Calculations on C6H4BrNO3 (P21/c) (at 3 GPa) with HSE06+D3 yield a V/N of 10 Å³ per atom. When C6H4BrNO3 (P21/c) at ambient pressure is measured, the volume is 12.58 Å³/atom (293 K, diffraction).
Calculations on tetragonal AgLa3N3 (P4/mmm) with r2SCAN yield a V/N of 19 Å³ per atom.
With EAM (force field), we obtain for orthorhombic Al5Ag6Ti (Cmmm) a V/N of 17 Å³ per atom.
With rev-vdW-DF2, we obtain for VSeSN3Cl2 (P-1) a V/N of 19 Å³ per atom.